OFR2 predicts that Co2HfZr2S8 [C2/m] (on the lattice of Mn2HfZr2S8) has a net moment of 0.17 μB/atom.
r²SCAN+D3(BJ) predicts that tetragonal Mo₃Si₂ [P4/mbm, #127] has a volume of 14.0 Å³/atom.
r²SCAN gives rhombohedral AlLaP₂O₆ [R-3m, #166] (remark: doubtful) a mean electron mass of 8.73 m_e.
GFN1-xTB (tight binding) predicts that orthorhombic ordered Ta₀.₂₅Nb₀.₇₅S₂ [Imm2, #44] (under an applied pressure of 1.5 GPa) has a density of states within about 0.4 eV of the Fermi level of 0.900 states/eV per atom.
rigid-ion Morse (force field) predicts that MgZn7O8 [Cm] (+0.8% biaxial strain in the (100) plane) has an energy relative to the unstrained cell of 0.868 meV/atom and a mean in-plane stress, positive in tension of 1.479 GPa.
PET-OMat-S (machine-learned potential) predicts that WPtGe [Pnma] has a volume of 15.6 Å³/atom.
SOGGA11 predicts that orthorhombic RuW₅Ta₆ [Immm, #71] has a density of states within about 0.4 eV of the Fermi level of 0.572 states/eV per atom.
r²SCAN+D3(BJ) predicts that Ag2N2C2SO [Pm] has an energy of formation of -0.02 eV/atom.
GGA-PBEsol predicts that YRu3B2 [P6/mmm] has a density of states within about 0.2 eV of the Fermi level of 0.601 states/eV per atom.
DFT-LDA predicts that monoclinic Na₂N₂F [C2/m, #12] has a computed band gap of 0.00 eV.
WC predicts that tetragonal CdBa₂N₂ [I4/mmm, #139] (-0.5% uniaxial deformation along [110]) has a computed smallest direct gap of 0.406 eV.
OFR2 predicts that tetragonal AlCuCo [I4mm, #107] (-1.5% uniaxial deformation along [100]) has a computed band gap of 0.00 eV.
r²SCAN gives monoclinic Ga₆N₂P₃Sb [Pm, #6] a density of 5.068 g/cm³, a mean distance to the nearest neighbour of 2.163 Å, a lattice constant a of 5.222 Å, a lattice constant b of 3.667 Å, a lattice constant c of 11.31 Å and a β of the conventional cell of 90.27 °.
GGA-PBEsol gives Hf5Al3 [I4/mcm] an energy of formation of -0.29 eV/atom.
HSE06+D3(BJ) gives triclinic C₄₀H₂₄S₂ [P-1, #2] a computed band gap of 1.26 eV. In the lab, C40H24S2 (P-1) shows an optical gap of 1.81 eV (film, UV-vis absorption onset).
HSE gives hexagonal AlZn₂Ni [P6₃/mmc, #194] a computed band gap of 0.00 eV.
WC gives trigonal ZnBaO₂ [P3₁21, #152] a computed band gap of 2.47 eV.
GGA-PBEsol gives hexagonal InMo₃O₉ [P6mm, #183] (+1.2% uniaxial deformation along [0001]) a net moment of 0.05 μB/atom.
rVV10 gives monoclinic C₄H₈N₁₂S₆ [P2₁/c, #14] an energy of formation of 0.19 eV/atom.
rVV10 predicts that C4H10F4GeS2 [P21/c] (at 1.5 GPa) (remark: without LO-TO splitting) has a top optical phonon of 3116 cm-1.
GGA-PBEsol gives tetragonal W₈Mo [I4/mmm, #139] a volume of 15.7 Å³/atom.
optB86b-vdW predicts that HfPdAgAl [P42/mmc] has a density of states within about 0.4 eV of the Fermi level of 0.407 states/eV per atom.
HSE predicts that trigonal SnCsPBr₆ [P312, #149] has a mean electron mass of 0.68 m_e.
r²SCAN predicts that MnFe2Ni [P4/mmm] (+1.6% biaxial strain in the (001) plane) (remark: doubtful) has an energy relative to the unstrained cell of 2.116 meV/atom and a mean in-plane stress, positive in tension of 1.742 GPa.
GGA-PBEsol gives tetragonal YBaSe₂H [P4/mmm, #123] a lowest optical phonon at the zone centre (negative if imaginary) of -226.6 cm⁻¹, a mean electronic relative permittivity of 6.831 and a long-wavelength refractive index (mean over directions) of 2.614.
r²SCAN gives tetragonal NbHfPb₂O₆ [I4/mmm, #139] a volume of 13.7 Å³/atom.
DFT-LDA gives orthorhombic GaAl₂Pt₃Zr₃ [Amm2, #38] (remark: doubtful: it includes the strain energy of another functional's geometry) an energy of formation of -1.07 eV/atom.
r²SCAN+D3(BJ) predicts that monoclinic ordered Bi₂S₀.₅Se₀.₅Te₂ [Cm, #8] has a hole mass (harmonic mean over directions) of 0.283 m_e.
r²SCAN predicts that orthorhombic BeSiN2 [Pna21] (-1.6% uniaxial strain along [010]) has a volume of 8.3 Å³/atom. In the lab, unstrained BeSiN2 (Pna21) shows a volume of 8.36 Å³/atom (diffraction).
SevenNet-0 (machine-learned potential) predicts that rhombohedral BaB₂PbO₆ [R-3, #148] has an energy of formation of -2.19 eV/atom.
PET-OMat-S (machine-learned potential) predicts that orthorhombic Al₄Cu₂Co [Cmmm, #65] (remark: without LO-TO splitting) has a top optical phonon of 372 cm-1.
PBEsol+SOC predicts that SnGe5C2 [Pmm2] (remark: doubtful: it includes the strain energy of another functional's geometry) has an energy of formation of 0.45 eV/atom.